Calculations on triclinic VTa8Tm7C16 in P-1 with DFT (r2SCAN) (remark: 4f levels left out) yield a calculated energy gap of 0.0 eV.

Calculations on orthorhombic MoWB in Fmmm with DFT (r2SCAN) yield a density of 13.18 g/cm^3, a ΔE vs. competing phases of 47 meV per atom, a cohesive energy of 6.89 eV atom⁻¹ and a total DOS at the Fermi energy of 0.60 per eV per atom.

Calculations on trigonal Si3TeS2 in P3m1 with vdW-DF3-opt2 yield a mean atomic volume of 20 Å3/atom.

With r2SCAN+rVV10, we obtain for Pb2AuI7 in P-1 a mean atomic volume of 38 Å3/atom.

With DFT (r2SCAN), we obtain for the (10-14) surface of rhombohedral BiTh2P in R-3m a γ_surf of 0.8 J m-2.

With DFT (r2SCAN), we obtain for monoclinic Ti11O14 in C2/m a formation energy of -3.0 eV atom⁻¹.

Calculations on the (11-1) surface of monoclinic C4S2F12 in P21/c with r2SCAN+rVV10 yield a γ_surf of 0.1 J m-2.

Calculations on monoclinic BaAs3 in C2/m with hybrid DFT (HSE06) yield a calculated energy gap of 0.0 eV.

With DFT (r2SCAN), we obtain for triclinic AgMg3Al4(HPO4)4(PO4)4·8H2O in P1 (remark: the magnetic order is undecided) a net magnetic moment μ of 0.0 μB/atom.

With DFT (r2SCAN), we obtain for the (100) surface of orthorhombic Pt3Sc2Si2 in Pbam an electron work function of 4.0 eV.

Calculations on hexagonal Hf36Si17C18Sb in P-6m2 with DFT (r2SCAN) yield a mean atomic volume of 16 Å3/atom.

Calculations on GaTi2C MAX phase in P63/mmc with DFT (r2SCAN) yield a degree of elongation of the equilibrium particle shape of 1.17, an ECS flatness of 1, a largest {hkl} Wulff area fraction of 42 %, a Wulff-shape surface energy Σγ_hkl A_hkl/ΣA_hkl of 2.17 J m-2, an energy of formation of a 5 nm nanocrystal of -0.614 eV atom⁻¹ and an equilibrium morphology sphericity of 0.93.

With r2SCAN+rVV10, averaged at 300 K, we obtain for tetragonal Ba2S3 in I41md a ⟨mh*⟩ of 1.36 m0.

With DFT (LDA), we obtain for the (111) surface of fluorite-type Sn2Pt in Fm-3m a γ_surf of 0.7 J m-2.

With DFT (r2SCAN), we obtain for tetragonal Ga4CdCu15 in P4/mmm a net magnetic moment μ of 0.0 μB/atom.

With DFT (r2SCAN), we obtain for β-Ag2Te in P21/c a shear modulus of 16 GPa and a modulus of elasticity of 43 GPa.

With DFT (r2SCAN), we obtain for monoclinic AuPO4 in C2/c a shear modulus of 19 GPa and a modulus of elasticity of 47 GPa.

With DFT (r2SCAN), we obtain for orthorhombic HfCdO3 in Pnma a mean atomic volume of 12 Å3/atom.

Calculations on cubic CrAg26F27 in Fm-3m with DFT (r2SCAN) (remark: the magnetic order is undecided) yield a largest atomic magnetic moment of 2.41 Bohr magnetons, a saturation magnetisation μ_0M_s of 0.04 T and an unsigned degree of spin polarisation at EF of 1 %.

With DFT (r2SCAN), we obtain for the (130) surface of Hf3GeN in Cmcm an Ead (intact H2, r2SCAN) of -0.35 eV.

Calculations on Ca2NiWO6 in P21/c with r2SCAN+U+rVV10 yield a mean atomic volume of 11 Å3/atom. Experimentally, Ca2NiWO6 (P21/c) has a volume of 11.50 Å³/atom (diffraction).

With r2SCAN+rVV10, we obtain for rhombohedral Ir3NiB3 in R-3 a shear modulus of 80 GPa and a modulus of elasticity of 217 GPa.

Calculations on the (100) surface of MgZr3 in Pm-3m with DFT (r2SCAN) yield an Ead (intact H2O, r2SCAN) of -0.85 eV.

Calculations on triclinic In16Sc15YS48 in P1 with HSE06+D3 yield a calculated energy gap of 2.6 eV.